Simulation summary

Crystal	Space group	Case	observed	Method	Remark	Result
hexagonal Pt2Al	P63/mmc	-	-	EAM (force field)	doubtful: it relaxed to a cell whose proportions differ from the given one's by over 8%	bulk modulus 155 GPa
cubic CrFeCoSi	F-43m	pressurized to 20 GPa	-	DFT (PBE)	-	lattice constant a 5.505 Å; density 7.757 g/cm³; mean distance to the nearest neighbour 2.384 Å; shortest distance from Si to its first shell of neighbours 2.384 Å; longest distance from Si to its first shell of neighbours 2.384 Å; change in volume -7.820 %
orthorhombic ordered Ta0.5Nb0.5N	Pmm2	pressurized to 1.5 GPa	-	DFT (PBEsol)	-	volume 10.6 Å³/atom
GaBNAs	P3m1	at 0.5 GPa	-	rev-vdW-DF2	-	lattice constant a 2.652 Å; lattice constant c 9.222 Å; density 5.010 g/cm³; mean distance to the nearest neighbour 2.091 Å; shortest distance from Ga to its first shell of neighbours 2.652 Å; longest distance from Ga to its first shell of neighbours 2.902 Å
hexagonal ordered Ge1.5Si1.5N4	P-6	+1% axial strain along [0001] at fixed cross-section	-	DFT (PBEsol)	-	static dielectric constant 9.2
trigonal ordered InSe0.75S0.25	P-3m1	ordering with P-3m1 symmetry, 17% of pairs unlike	-	PET-OMAD-S+D3(BJ) (machine-learned potential)	-	bulk modulus 36 GPa
rhombohedral Nb5C2N3	R-3m	-	-	PET-OMat-S (machine-learned potential)	-	elastic constant C44 162.8 GPa
ZrTa6C7	R-3m	-0.75% biaxial strain in the (0001) plane	-	DFT (PBEsol)	-	strain normal to the (0001) plane 0.534 %
Cs2AuInI6	Pmn21	-	-	MACE-MPA-0 (machine-learned potential)	-	volume 46.6 Å³/atom
cubic rubidium chloride	Pm-3m	(110) biaxial strain, ε = +1%	-	DFT (PBE)	doubtful	hole mass (harmonic mean over directions) 1.467 m_e
insoluble anhydrite (calcium sulphate)	-	-	-	mBJ	-	calculated band gap 8.33 eV
WC-type tantalum monocarbide	P-6m2	-	TaC (rock salt, Fm-3m): bulk modulus 283 GPa (single crystal, from measured single-crystal elastic constants)	MACE-MPA-0 (machine-learned potential)	-	bulk modulus 301 GPa
delafossite AgTaN2	R-3m	+1% biaxial strain in the (0001) plane	-	MACE-MPA-0 (machine-learned potential)	-	volume 14.0 Å³/atom
shcherbinaite (vanadia)	-	-	volume 12.91 Å³/atom (diffraction)	r2SCAN meta-GGA	-	volume 12.7 Å³/atom
zinc-blende AlAs	F-43m	+2% biaxial strain in the (111) plane, other dimensions held	unstrained AlAs (zincblende, F-43m): smallest direct gap 3.1 eV (low temperature)	HSE06@PBE	-	calculated smallest direct gap 2.109 eV
monoclinic Cu2ScAlO4	C2/m	-	-	DFT (PBE)	-	bulk modulus 147 GPa
CdMg3S3Te	P3m1	+2% biaxial strain in the (0001) plane, other dimensions held	-	GLLB-SC	-	electron effective mass 0.28 m_e
tetragonal InAuO	P-42m	pressurized to 4 GPa	-	DFT (PBEsol)	-	lattice constant a 4.984 Å; lattice constant c 9.009 Å; density 9.728 g/cm³; mean distance to the nearest neighbour 2.064 Å; shortest distance from O to its first shell of neighbours 1.994 Å; longest distance from O to its first shell of neighbours 2.156 Å
orthorhombic Al8AsPSb6	Amm2	sheared by +5.4% between the [001] and [100] axes	-	r2SCAN meta-GGA	-	mean distance to the nearest neighbour 2.538 Å; shortest distance from P to its first shell of neighbours 2.389 Å; longest distance from P to its first shell of neighbours 2.458 Å
WS2	P63/mmc	-	volume 17.68 Å³/atom (diffraction)	PET-OMAD-S+D3(BJ) (machine-learned potential)	-	volume 16.5 Å³/atom
cubic Mo2CoAl	F-43m	lattice fixed to that of Cr2CoAl	-	DFT (PBE)	-	calculated band gap 0.00 eV
rhombohedral Sn2Sb2Te5	R3m	+2% biaxial strain in (0001), no Poisson relaxation	-	HSE03	-	calculated band gap 0.00 eV
tetragonal strontium aluminum niobate	P4/mmm	-3% biaxial strain in (100), no Poisson relaxation	-	rSCAN	doubtful	electron effective mass 0.41 m_e
orthorhombic Mn3Ru2Ge3	Cmcm	-	-	DFT (PBE)	-	formation energy 0.00 eV/atom
cubic B4Sb3P	P-43m	-	-	DFT (PBEsol)	-	lowest optical phonon at the zone centre (negative if imaginary) 130.0 cm⁻¹
trigonal HfSnS4	P-3m1	uniaxial strain ∥ [11-20]: +1.6%	-	rev-vdW-DF2	doubtful	electron effective mass 0.46 m_e
tetragonal Sr2TiMnO6	P4/mmm	(001) biaxial strain, ε = +0.8%	-	DFT (PBE)	not the ground state	largest spin moment on one atom 2.644 μB; energy relative to the unstrained cell 1.341 meV/atom; mean in-plane stress, positive in tension 2.508 GPa
SnSiSe4	C2	-1.5% biaxial strain in the (010) plane	-	DFT (PBE)	-	volume 32.9 Å³/atom
orthorhombic CuSnO2	Imma	-	-	PET-OMat-S (machine-learned potential)	not the ground state	volume 19.8 Å³/atom
rhombohedral ferrous selenide	R-3m	-	FeSe (P4/nmm): density 6.7 g/cm³ (300 K)	DFT (PBEsol)	-	density 7.247 g/cm³; mean distance to the nearest neighbour 2.514 Å; lattice constant a 3.292 Å; lattice constant c 9.871 Å; mean distance from the Fe site to its 6 nearest neighbours 2.514 Å
wurtzite boron nitride	-	uniaxial strain ∥ [1-100]: -2.4%	unstrained BN (F-43m): volume 5.91 Å³/atom (diffraction)	DFT (PBE)	-	volume 5.9 Å³/atom
rhombohedral RbSbCrO4	R-3	-	-	r2SCAN meta-GGA	-	largest spin moment on one atom 2.870 μB